{"compound": "Zr4CN3", "space_group": "Amm2", "method": "HSE06 hybrid DFT", "calculated band gap [eV]": 0.00}
{"compound": "NbK3Se4", "space_group": "I-43m", "method": "HSE06 hybrid DFT", "calculated band gap [eV]": 2.58}
{"compound": "Al2In2NP3", "space_group": "Pmm2", "system": "-1.5% uniaxial strain along [010]", "method": "HISS", "calculated band gap [eV]": 1.18}
{"compound": "In3Co2Zr3", "space_group": "P-62m", "method": "DFT-LDA", "calculated band gap [eV]": 0.00}
{"compound": "Zr2AlSiGe", "space_group": "Imm2", "method": "HSE06 hybrid DFT", "calculated band gap [eV]": 0.00}
{"compound": "NaSbS", "space_group": "P2_1/m", "method": "DFT (PBEsol)", "calculated band gap [eV]": 0.00}
{"compound": "GaInNSb", "space_group": "Pm", "system": "on the lattice of InGaNAs", "method": "HISS", "calculated band gap [eV]": 0.00}
{"compound": "Bi3SbTe6", "space_group": "Cm", "method": "HISS", "calculated band gap [eV]": 1.04}
{"compound": "PtRhCu10", "space_group": "C2/m", "method": "DFT-LDA", "calculated band gap [eV]": 0.00}
{"compound": "BiLi2CsBr6", "space_group": "R-3", "system": "+0.5% biaxial strain in the (10-10) plane", "method": "HSE03", "calculated band gap [eV]": 4.03}
{"compound": "Co2La2I", "space_group": "P-6m2", "method": "HISS", "calculated band gap [eV]": 0.00}
{"compound": "Ag3Pt", "space_group": "P6_3/mmc", "method": "HSE06 hybrid DFT", "calculated band gap [eV]": 0.00}
{"compound": "scandium niobate", "space_group": "P2_1/c", "method": "HSE06 hybrid DFT", "calculated band gap [eV]": 3.57, "experimental value": "ScNbO4 (monoclinic wolframite-type, P2/c): band gap = 4.8 eV (powder, UV-vis diffuse reflectance)"}
{"compound": "WNa3O3F3", "space_group": "R3", "system": "+2.4% uniaxial strain along [0001], other dimensions held", "method": "DD-PBE0", "calculated band gap [eV]": 8.59}
{"compound": "ZnCdSeTe", "space_group": "Pmm2", "system": "+2% biaxial strain in the (001) plane", "method": "HSE06 hybrid DFT", "calculated band gap [eV]": 1.48}
{"compound": "La2SbS", "space_group": "C2/m", "method": "HSE06 hybrid DFT", "calculated band gap [eV]": 0.00}
{"compound": "Tl2MgSiSe4", "space_group": "I-42m", "system": "on the lattice of MgTl2SiTe4", "method": "r2SCAN0", "calculated band gap [eV]": 2.39}
{"compound": "titanium mononitride", "space_group": "P-6m2", "method": "r2SCAN meta-GGA", "calculated band gap [eV]": 0.00, "experimental value": "TiN (phase not stated): band gap = 0 eV (metallic, no gap)"}
{"compound": "niobium digermanide", "space_group": "I4/mmm", "system": "on the lattice of VGe2", "method": "HSE06 hybrid DFT", "calculated band gap [eV]": 0.00, "experimental value": "unstrained NbGe2 (CrSi2 type, P6222): band gap = 0 eV (metallic, no gap)"}
{"compound": "Ga2Si2O7", "space_group": "C2/m", "method": "DFT (PBEsol)", "calculated band gap [eV]": 3.65}
{"compound": "ZnGa2SeSTe2", "space_group": "P1", "system": "-2% biaxial strain in the (100) plane", "method": "DFT (PBEsol)", "calculated band gap [eV]": 1.28}
{"compound": "CuGeAsS", "space_group": "R3m", "system": "on the lattice of CuGeAsSe", "method": "DFT (PBEsol)", "calculated band gap [eV]": 0.00}
{"compound": "BaAl2S4", "space_group": "I422", "method": "rSCAN", "calculated band gap [eV]": 4.15, "experimental value": "BaAl2S4 (cubic, Pa-3): band gap = 4.1 eV"}
{"compound": "coesite (silicon dioxide)", "method": "B3LYP", "calculated band gap [eV]": 8.05, "experimental value": "SiO2 (α-quartz, P3121): band gap = 8.9 eV"}